Ba₂ZnS₃ [P6̄]; DFT-PBE; volume 36.4 Å³ per atom [lab value: Ba2ZnS3 (Pnma): volume = 26.74 Å³/atom (diffraction)]
CdMnO₂ [R3̄m], +2.4% (0001) biaxial strain; DFT-PBE; volume 12.6 Å³ per atom
Pt2Pd2GeSi3 [Pm]; DFT-PBEsol; energy of formation -0.64 eV per atom
CaTiCd₄Sb₄ [P2/m], uniaxial strain ε = +1.2% along [010]; DFT-PBEsol; longest distance from Ca to its first shell of neighbours 3.761 Å; mean transverse strain -0.492 %
Li₃SbO₄ [Pmn2₁], pressurized to 3 GPa; DFT-PBEsol; mean electron mass 0.51 electron masses
ZrTaCu₂ [P4mm]; DFT-PBEsol; density 10.56 g/cm³; mean distance to the nearest neighbour 2.693 Å; lattice constant a 4.458 Å; lattice constant c 9.476 Å; mean distance from the Ta site to its first shell of neighbours 2.775 Å
ordered CdS₀.₈Se₀.₂ [Cm]; WC; hole mass (harmonic mean over directions) 0.269 m_e
LiLaSn2O6 [Fm-3m]; MACE-MPA-0+D3(BJ) (machine-learned potential); longitudinal speed of sound in a polycrystal 6.733 km/s; transverse speed of sound in a polycrystal 3.742 km/s; elastic Debye temperature 525.9 K
NiZnIn₂ [P3̄m1]; DFT-PBEsol (remark: doubtful); mean Fermi velocity 7.903 10⁵ m/s
Co₂NiSn₂S₂ [C2/m], uniaxial strain ε = -1% along [001]; DFT-PBEsol; volume 15.1 Å³ per atom
CrP [F4̄3m]; DFT-PBE; net moment 1.17 μB per atom
ZrSiC₂ [P6₃mc]; PET-MAD-S 1.6+D3(BJ) (machine-learned potential); lowest optical phonon at the zone centre (negative if imaginary) 81.74 cm⁻¹
Ru₂Ni [P4/nmm], -1% (100) biaxial strain; DFT (r2SCAN); density of states within about 0.2 eV of the Fermi level 1.224 states/eV per atom; energy relative to the unstrained cell 4.823 meV/atom; mean in-plane stress, positive in tension -5.769 GPa
hcp Ir, -2% (0001) biaxial strain; DFT (LDA); volume 13.5 Å³ per atom [lab value: unstrained Ir (Fm-3m): volume = 14.15 Å³/atom (diffraction)]
ScGaN2 [P3m1], +3% biaxial strain in the (11-20) plane; PET-OMAD-S (machine-learned potential); volume 13.2 Å³ per atom
FeMnNi [P3m1]; DFT-PBEsol; resistivity times mean free path, ρλ (in the basal plane) 4.293 10⁻¹⁶ Ω m²; resistivity times mean free path, ρλ (along c) 14.86 10⁻¹⁶ Ω m²
Nb5Si3 [P63/mcm], at 4 GPa; DFT-PBE; density of states within about 0.4 eV of the Fermi level 0.691 states/eV per atom
CuZr [Cmcm], uniaxial [001] strain of +3%, laterally clamped; DFT-PBEsol; density of states within about 0.2 eV of the Fermi level 0.990 states/eV per atom; mean Fermi velocity 2.298 10⁵ m/s; energy relative to the unstrained cell 8.664 meV/atom; uniaxial stress, positive in tension 5.666 GPa
ordered KCl₀.₆Br₀.₄ [R3̄m]; DFT-PBEsol; calculated smallest direct gap 4.514 eV
ordered PbZr₀.₅Ti₀.₅O₃ [R3m]; DFT (r2SCAN); density 7.975 g/cm³; mean distance to the nearest neighbour 2.053 Å; lattice constant a 5.735 Å; lattice constant c 14.24 Å; shortest distance from Pb to another atom 2.441 Å
KTaO₂S [P4mm]; PET-OMat-S (machine-learned potential); elastic constant C44 30.70 GPa; Poisson's ratio (Hill average) 0.253; longitudinal speed of sound in a polycrystal 4.853 km/s; transverse speed of sound in a polycrystal 2.791 km/s; elastic Debye temperature 346.4 K
Ge₂InGaTe₅ [P3m1], pressurized to 3 GPa; DFT (LDA); volume 25.3 Å³ per atom
ordered Sc₀.₅In₀.₅N [R3̄m], -2.4% (0001) biaxial strain; DFT-PBEsol; volume 11.5 Å³ per atom
LiAg₂VO₄ [Pmn2₁]; PBE+U; largest spin moment on one atom 0.000 μB